Computed values

Within HISS, Y2AgGa [P4/mmm] is found to have an average DOS within approximately ±0.2 eV of the Fermi level of 0.481 states/eV per atom and a mean Fermi speed of 5.127 10⁵ m/s.

Rh5Ru [P4/mmm, #123] was studied in LDA, where its average DOS within approximately ±0.2 eV of the Fermi level equals 1.194 states/eV per atom.

Within AM05, BaZn4Si3 [P4/mmm, #123] is found to have an average DOS within approximately ±0.2 eV of the Fermi level of 0.230 states/eV per atom.

Within PBEsol, WRu3Si4 [R3, #146] (+1.5% shear, axes [11-20] and [1-100]) is found to have an average DOS within approximately ±0.2 eV of the Fermi level of 0.572 states/eV per atom, an energy relative to the unstrained structure of 1.133 meV per atom and a shear stress component of 1.814 GPa.

MgAg2SnSe4 [P-42m] was studied in vdW-DF-cx, where its average DOS within approximately ±0.2 eV of the Fermi level equals 0.080 states/eV per atom.

Within r2SCAN, Sr6Si2N [Fm-3m, #225] is found to have an average DOS within approximately ±0.2 eV of the Fermi level of 0.554 states/eV per atom.

WC-type NbN [P-6m2] (-3% biaxial strain in the (10-10) plane, other dimensions held) was studied in PBEsol, where its average DOS within approximately ±0.2 eV of the Fermi level equals 0.128 states/eV per atom, its direction-averaged Drude plasma frequency equals 2.252 eV, its direction-averaged resistivity scaling figure of merit (ρ0λ) equals 40.02 10⁻¹⁶ Ω m², its energy relative to the unstrained structure equals 55.08 meV per atom and its average in-plane normal stress (+ tensile, − compressive) equals -29.60 GPa. In the lab, NbN (Fm-3m) shows a plasma energy of 9.15 eV (film, Drude-Lorentz fit to a published dielectric function).

Within WC, Ta2WMo2C5 [P3m1] is found to have an average DOS within approximately ±0.2 eV of the Fermi level of 0.430 states/eV per atom.

AlZrZn2 [P4/mmm, #123] was studied in PBEsol, where its average DOS within approximately ±0.2 eV of the Fermi level equals 0.470 states/eV per atom, its mean Fermi speed equals 5.806 10⁵ m/s, its Hill shear modulus equals 40.34 GPa, its E_VRH equals 106.9 GPa, its elastic stiffness c11 equals 127.9 GPa and its elastic stiffness c12 equals 86.88 GPa.

beta-zirconium monosilicide (+3% (010) biaxial strain, out-of-plane dimension fixed) was studied in HISS, where its average DOS within approximately ±0.2 eV of the Fermi level equals 0.235 states/eV per atom, its energy relative to the unstrained structure equals 36.21 meV per atom and its average in-plane normal stress (+ tensile, − compressive) equals 10.33 GPa.

Within r2SCAN, CaZr2Pt2 [I4/mmm, #139] is found to have an average DOS within approximately ±0.2 eV of the Fermi level of 0.464 states/eV per atom.

Mn5Co [P-62m, #189] was studied in LDA, where its average DOS within approximately ±0.2 eV of the Fermi level equals 1.211 states/eV per atom.

Within PBEsol, ZrV3 [Fm-3m] is found to have an average DOS within approximately ±0.2 eV of the Fermi level of 1.759 states/eV per atom, a mean Fermi speed of 3.395 10⁵ m/s, a Hill shear modulus of 24.93 GPa, an E_VRH of 70.99 GPa, an elastic stiffness c11 of 217.8 GPa and an elastic stiffness c12 of 123.9 GPa.

TiMoN2 [I41/amd, #141] was studied in LDA, where its average DOS within approximately ±0.2 eV of the Fermi level equals 0.609 states/eV per atom.

Sn3Ge5 [P-4m2] was studied in r2SCAN, where its average DOS within approximately ±0.2 eV of the Fermi level equals 0.028 states/eV per atom.

SrRhNi [Imma] was studied in AM05, where its average DOS within approximately ±0.2 eV of the Fermi level equals 0.884 states/eV per atom.